formula & space group & system & method & remark & electrical resistivity at 300 K [μΩ·cm] & experiment \\
\hline
trigonal CaAl2Si2 & No. 164 & - & PBEsol & - & 38.0 & - \\
C15 TaV2 & No. 227 & - & PBEsol & - & 86.8 & - \\
AuCu3-type YIn3 & - & - & r2SCAN & - & 13.2 & resistivity = 8 μΩ cm (single crystal, 295 K, four-wire resistance) \\
B2 ScRu & Pm-3m & - & PBEsol & - & 7.9 & - \\
hexagonal Mo2CAl & No. 187 & - & r2SCAN & - & 28.9 & - \\
cubic tantalum carbide & - & - & r2SCAN & - & 19.8 & resistivity = 30 μΩ cm (fcc, 293 K) \\
B2 YZn & Pm-3m & - & r2SCAN & - & 40.1 & resistivity = 30 μΩ cm (β' (ordered beta-brass type), single crystal, 298 K, approximate value) \\
γ-titanium aluminide & No. 123 & - & r2SCAN & - & 17.1 & TiAl (phase not stated): resistivity = 48.5 μΩ cm (fused sample) \\
body-centered cubic niobium & - & - & PBEsol & - & 16.2 & resistivity = 15.2 μΩ cm (polycrystal, 273 K, handbook value) \\
PdTe2 & P-3m1 & +2.4% biaxial strain in the (0001) plane & PBEsol & - & 20.0 & unstrained PdTe2 (CdI2 type, P-3m1): resistivity = 60 μΩ cm (ceramic, 300 K, electrical resistivity) \\
hexagonal yttrium diboride & No. 191 & constrained to the LuB2 lattice & PBEsol & - & 12.3 & unstrained YB2 (P6/mmm): resistivity = 39 μΩ cm (300 K) \\
trigonal Cu2Al3 & No. 164 & -2% (0001) biaxial strain & PBEsol & - & 6.6 & - \\
W2PdB2 & Immm & on the lattice of W2CoB2 & PBEsol & - & 17.8 & - \\
bcc potassium & - & - & r2SCAN & - & 3.4 & resistivity = 6.3 μΩ cm (bcc, 273 K, limit for highest purity, annealed) \\
tetragonal TaGa3 & No. 139 & (001) biaxial strain, ε∥ = +2.4%, ε⊥ = 0 & PBEsol & - & 39.9 & - \\
tetragonal TiNbC2 & No. 141 & - & PBEsol & - & 16.8 & - \\
L12 ZrAl3 & Pm-3m & - & PBEsol & - & 9.4 & ZrAl3 (I4/mmm): resistivity = 17 μΩ cm (293 K) \\
CuAl2-type AgIn2 & - & - & PBEsol & - & 10.3 & - \\
NiSi2 & Fm-3m & - & PBEsol & - & 11.1 & resistivity = 50 μΩ cm (approximate) \\
rock-salt titanium carbide & No. 225 & -0.5% [111] uniaxial strain & PBEsol & - & 12.3 & unstrained TiC (Fm-3m): resistivity = 52 μΩ cm \\
rock-salt indium monotelluride & - & -2% (111) biaxial strain & PBEsol & - & 16.9 & - \\
Nb2AlC MAX phase & P63/mmc & - & PBEsol & - & 16.3 & resistivity = 39 μΩ cm (295 K) \\
cubic Pt7Sb & No. 225 & - & PBEsol & - & 42.7 & - \\
cubic NbMo & No. 221 & 1:1 superlattice & PBEsol & doubtful & 4.1 & - \\